Simulation summary

Ta2W3Mo2 (space group R-3m) by HSE12s → mean atomic volume 16.1 Å³ per atom
monoclinic tin(IV) selenide (SnSe₂) (space group P2₁/c, no. 14) by HSE06+D3 → mean atomic volume 33.5 Å³ per atom; vs observed: SnSe2 (P-3m1): volume 25.73 Å³/atom (diffraction)